Computed values

- AuCu3-type In3Y, at 4 GPa: DFT (PBEsol) room-temperature resistivity 10.8 μΩ·cm; vs expt.: In3Y (Pm-3m) at ambient pressure: resistivity = 8 μΩ cm (single crystal, 295 K, four-wire resistance)
- AlB2-type TiB2, -1.2% uniaxial strain along [1-100]: DFT (PBEsol) room-temperature resistivity 6.1 μΩ·cm; vs expt.: unstrained TiB2 (P6/mmm): resistivity = 6.4 μΩ cm (single crystal, 298 K)
- RuIr (P4/mmm): r2SCAN meta-GGA room-temperature resistivity 6.5 μΩ·cm
- breithauptite (NiSb) (P63/mmc), at 15 GPa: DFT (PBEsol) room-temperature resistivity 6.2 μΩ·cm
- hexagonal Hf2CN (#187): DFT (PBEsol) room-temperature resistivity 24.4 μΩ·cm
- trigonal W2Nb (#164): DFT (PBEsol) room-temperature resistivity 3.6 μΩ·cm
- Heusler AlRu2Ti: DFT (PBEsol) room-temperature resistivity 22.0 μΩ·cm
- cubic Pt2La (#227), on the lattice of YPt2: r2SCAN meta-GGA room-temperature resistivity 24.3 μΩ·cm
- D019 Ni3Zr: DFT (PBEsol) room-temperature resistivity 20.8 μΩ·cm
- hexagonal Ti2CSn (#194), on the lattice of Ti2CGe: DFT (PBEsol) room-temperature resistivity 9.4 μΩ·cm
- hexagonal PtIr (#187): r2SCAN meta-GGA (remark: doubtful) room-temperature resistivity 23.0 μΩ·cm
- rock salt ZrC: r2SCAN meta-GGA room-temperature resistivity 18.2 μΩ·cm; vs expt.: resistivity = 64 μΩ cm (ceramic, 293 K, sintered body)
- B2 ZnY (#221), -1.5% uniaxial strain along [001]: r2SCAN meta-GGA room-temperature resistivity 41.4 μΩ·cm; vs expt.: unstrained ZnY (β' (ordered beta-brass type), Pm-3m): resistivity = 30 μΩ cm (single crystal, 298 K, approximate value)
- fluorite-type In2Au, -1% uniaxial strain along [001]: DFT (PBEsol) room-temperature resistivity 7.7 μΩ·cm; vs expt.: unstrained In2Au (Fm-3m): resistivity = 8 μΩ cm (295 K, quoted from Jan et al.)
- cubic Laves phase LuAl2 (Fd-3m): DFT (PBEsol) room-temperature resistivity 25.3 μΩ·cm
- trigonal VTaC (#156): r2SCAN meta-GGA room-temperature resistivity 23.3 μΩ·cm
- HfN (P63/mmc): DFT (PBEsol) room-temperature resistivity 13.6 μΩ·cm; vs expt.: HfN (Fm-3m): resistivity = 33 μΩ cm (295 K, handbook value)
- face-centered cubic Al, +1.6% biaxial strain in the (111) plane: DFT (PBEsol) room-temperature resistivity 2.5 μΩ·cm; vs expt.: unstrained Al (Fm-3m): resistivity = 2.6 μΩ cm (293 K)
- fcc Ca (#225): r2SCAN meta-GGA room-temperature resistivity 5.9 μΩ·cm; vs expt.: resistivity = 3.4 μΩ cm
- AlB2-type NbB2, -0.5% uniaxial strain along [0001]: r2SCAN meta-GGA room-temperature resistivity 9.6 μΩ·cm; vs expt.: unstrained NbB2 (hexagonal, P6/mmm): resistivity = 32 μΩ cm
- CaF2-type NiSi2, at 20 GPa: r2SCAN meta-GGA room-temperature resistivity 10.7 μΩ·cm; vs expt.: NiSi2 (Fm-3m) at ambient pressure: resistivity = 50 μΩ cm
- B2 AgMg (#221): r2SCAN meta-GGA room-temperature resistivity 3.7 μΩ·cm; vs expt.: resistivity = 4.873 μΩ cm
- tetragonal AlNaSi (#129): r2SCAN meta-GGA (remark: doubtful) room-temperature resistivity 148.7 μΩ·cm; vs expt.: resistivity = 1660 μΩ cm (tetragonal anti-PbFCl type, in the basal plane, 300 K, electrical transport)
- D022 Al3Nb (#139), -1% uniaxial strain along [110]: DFT (PBEsol) (remark: doubtful) room-temperature resistivity 20.6 μΩ·cm